DFT results

Ni$_2$Cr$_2$Ge$_2$O$_9$ (P$\bar{3}$c1, #165), temperature: 300 / HSE (remark: without scattering by spins) / phonon thermal conductivity in the direction of highest conductivity at room temperature from HSE06 Boltzmann transport calculations 23.20 W/m·K / HSE06-BTE average κ$_{lat}$ at room temperature with no isotope scattering 22.11 W/m·K / lattice thermal conductivity κ$_a$ at room temperature (Boltzmann transport, HSE06 hybrid functional) 20.82 W/m·K / κ$_{ph}$,b (300 K, HSE06 BTE) 20.82 W/m·K / c-axis lattice thermal conductivity at room temperature from the Boltzmann transport equation with HSE06 23.20 W/m·K
cobalt aluminum germanide (Co$_2$AlGe$_2$) (P$\bar{3}$m1, #164) / r2SCAN+rVV10 / modulus of rigidity 87 GPa / Young's modulus E 223 GPa
LiYCd2Te4 (P3m1) / r2SCAN+rVV10 / calculated VBM–CBM gap 1.20 eV
4H-AlN, temperature: 300, grain: 20 / r²SCAN / r2SCAN BTE lattice thermal conductivity along c at room temperature 207.30 W/m·K [observed: AlN (wurtzite, P63mc): thermal conductivity 260 W/(m K)]
Zr$_2$O$_3$S (P4/nmm, #129) / r2SCAN with independent particles and HSE06's gap, at 589 nm / birefringence Δn at 589 nm for a photon energy below the direct gap 0.053 / refractive index at 589 nm (for photon energies below the direct gap) 2.79
Hg$_2$GaTe$_3$I (Pmn2$_1$, #31) / r2SCAN+rVV10 / volume 34.6 A^3/atom
Cu$_2$Ge$_3$O$_8$ (C2/m, #12) / r2SCAN+U / calculated smallest valence-to-conduction band separation at the same k-point 2.08 eV / calculated band gap with SOC 2.06 eV
scandium indium telluride (Sc$_3$In$_2$Te$_6$) (C2/m, #12) / r2SCAN+rVV10 / intermediate principal plasma energy normalized to the largest 0.90 / flat-surface solar absorptance 63 % / visible light transmittance of a film 200 nm thick 0.00 % / plasmonic figure of merit −ε′/ε″ at 555 nm 0.00 / reflectivity R(λ = 555 nm) 42 % / difference in reflectivity between polarization directions at a wavelength of 555 nm 6 points
Hf5N2 (C2/c) / r²SCAN / E$_f$ -1.16 eV/atom
intermetallic Ca$_2$Cu$_9$Au (Immm, #71), temperature: 300 / PET-MAD, anharmonic (SCPH), on a structure that the potential relaxed and DFT didn't / MLIP-based SCPH lowest static phonon frequency of the superlattice at room temperature 46 1/cm / lowest static phonon frequency among unit-cell-doubling modes at room temperature from SCPH using a machine-learning interatomic potential 54 1/cm / lattice anharmonicity σ for thermal plus zero-point displacements at room temperature by SCPH with a machine-learning force field 0.24 / vibrational free energy at room temperature from SCPH with a machine-learned potential -28.2 meV per atom / dynamical stabilization temperature (SCPH, machine-learned potential) 0.0 K / MLIP-based SCPH anharmonicity σ at room temperature excluding zero-point fluctuations 0.24
Mg$_2$SnSiN$_4$ (I$\bar{4}$2m, #121) / r²SCAN / net magnetization 0.00 μ_B/atom
zinc hafnium nitride (ZnHfN$_2$) (P3m1, #156), temperature: 300, grain: 20, mass of: Hf, mass: 91.2 / Boltzmann equation in r2SCAN, with Hf's mass set to 91.2 / off-diagonal share of the phonon thermal conductivity at room temperature from r2SCAN Boltzmann transport with one atomic species assigned a different mass 2.42 % / four-phonon contribution to the total scattering rate of heat-carrying phonons at room temperature with one element's mass modified (BTE, r2SCAN) 9.4 % / phonon MFP at 50% κ$_L$ accumulation at room temperature from the r2SCAN BTE with the atomic mass of one element modified 24.5 nm / κ$_{ph}$,a (300 K, r2SCAN BTE, modified mass for one atomic species) 10.01 W/m·K / κ$_l$,b (300 K, BTE, r2SCAN, mass substitution on one element) 10.01 W/m·K / r²SCAN Boltzmann transport lattice thermal conductivity κ$_{lat}$ along c at room temperature with an artificial mass for one element 7.76 W/m·K
scandium tin sulfide (Sc$_2$SnS$_4$) (Pnma, #62) / r²SCAN / calculated VBM–CBM gap 1.16 eV
LiBeSb (R3m) / HSE / calculated smallest valence-to-conduction band separation at the same k-point 2.16 eV / calculated band gap with SOC 1.29 eV
alpha-Cu(IO$_3$)$_2$ / r2SCAN+U / density ρ 5.19 g/cm^3 / energy above the lowest-energy combination of other phases -60 meV per atom [observed: density 5.275 g/cm³ (α, monoclinic)]
AlAsO$_4$ (Cmmm, #65), temperature: 300 / Boltzmann equation in r2SCAN / directionally averaged lattice thermal conductivity κ$_L$ at room temperature from the r2SCAN phonon BTE 48.95 W/m·K / lowest directional κ$_L$ at room temperature (r2SCAN, phonon BTE) 25.66 W/m·K / max/min LTC anisotropy at room temperature (DFT-r2SCAN + BTE) 2.70 / mean ratio of phonon line width to phonon frequency at room temperature (DFT-BTE, r2SCAN) 0.78 % / proportion of κ$_L$ due to wave-like phonon tunnelling at room temperature (Boltzmann equation, r2SCAN) 0.70 %
MgZn3O4 (P63mc) / r²SCAN / modulus of rigidity 44 GPa / Young's modulus E 119 GPa
HBO$_2$ (P2$_1$, #4) / r²SCAN (remark: without LO-TO splitting) / highest-frequency Γ mode without LO–TO splitting 3184 1/cm
aluminum niobium oxide (AlNbO$_3$) (Pca2$_1$, #29), (010) face / r²SCAN / γ$_{surf}$ 1.65 J/m^2
CoBe4B (R3m) / r²SCAN / modulus of rigidity 207 GPa / Young's modulus E 457 GPa
BN (F$\bar{4}$3m, #216) / HSEsol / calculated VBM–CBM gap 5.72 eV [observed: band gap 6.36 eV (zinc blende, 8 K, luminescence excitation spectroscopy)]
copper zinc platinum oxide (Cu$_5$ZnPt$_2$O$_8$) (Immm, #71), temperature: 300 / Boltzmann equation in the hybrid HSE06 (remark: without scattering by spins) / average lattice thermal conductivity at room temperature from the Boltzmann transport equation (HSE06) 23.10 W/m·K / lowest directional lattice thermal conductivity at room temperature from the Boltzmann transport equation with HSE06 16.29 W/m·K / HSE06 Boltzmann-transport lattice thermal conductivity anisotropy (highest/lowest direction) at room temperature 1.69
ZnSnN2 (P-4m2), temperature: 300 / r²SCAN / maximum directional lattice thermal conductivity at room temperature from the Boltzmann transport equation with r2SCAN 65.94 W/m·K / mean κ$_{lat}$ at room temperature with no phonon–isotope scattering (r2SCAN phonon BTE) 73.84 W/m·K / r2SCAN BTE 4ph share of heat-carrying phonon scattering at room temperature 5.6 % / mean free path above which phonons carry half of the heat at room temperature (Boltzmann transport, r²SCAN) 147.4 nm / lattice thermal conductivity along the a axis at room temperature from the Boltzmann transport equation with r2SCAN 65.94 W/m·K / κ$_L$ along b at room temperature (r2SCAN, phonon BTE) 65.94 W/m·K
Ba$_4$BiNSe (I4mm, #107), (110) face / r²SCAN / γ$_{surf}$ 0.41 J/m^2
Sc$_3$Hf$_2$Pt$_2$Au$_3$Sn$_5$ (Imm2, #44), temperature: 300, bands: hse06, carriers: holes, doping: 19 / r2SCAN's bands fitted to HSE06's (with spin-orbit coupling) / HSE06+SOC band gap of the bands used 0.53 eV
tetragonal AgTmTe2 / r²SCAN / E$_f$ -1.06 eV/atom
Cu$_2$Ti$_2$GeO$_8$ (C2/m, #12) / r2SCAN+U / frequency of the softest optical mode at the Brillouin-zone center 88 1/cm
lithium magnesium indium sulfide (LiMgIn$_2$S$_4$) (Imma, #74) / r²SCAN / E$_f$ -1.04 eV/atom
titanium gallium carbide (Ti$_4$GaC$_3$) (P6$_3$/mmc, #194) / r²SCAN / rms electron velocity at the Fermi level 4.58 10⁵ m/s / ħω_p,a 3.66 eV / ω$_p$ (E ∥ b) 3.66 eV / intraband plasma frequency for c-axis polarisation 1.64 eV
molybdenum rhenium nitride (MoReN) (P6$_3$mc, #186) / GGA-PBEsol / volume 11.5 A^3/atom
Ag$_2$GeTe$_2$Se (Cmc2$_1$, #36) / r2SCAN+rVV10 / density ρ 5.98 g/cm^3 / energy above the lowest-energy combination of other phases 44 meV per atom / E$_{coh}$ 3.10 eV/atom
titanium beryllium carbide (Ti$_2$Be$_2$C$_3$) (P6$_3$/mmc, #194), (10$\bar{1}$0) face / r²SCAN / workfunction 4.19 eV